Computed values

PBEsol predicts that Li2H2SO5 (P21) has a volume of 10 Å^3/atom. When it is measured, the volume is 10.33 Å³/atom (diffraction). PET-OMAD-S (machine-learned potential) gives tetragonal KCuMoN2 (potassium copper molybdenum nitride) (No. 115) a volume of 16 Å^3/atom. PBEsol predicts that tetragonal GaAlN2 (gallium aluminum nitride) (No. 123) has a volume of 9 Å^3/atom. SevenNet-0 (machine-learned potential) gives HfZrN2 (P4/mmm) a volume of 12 Å^3/atom.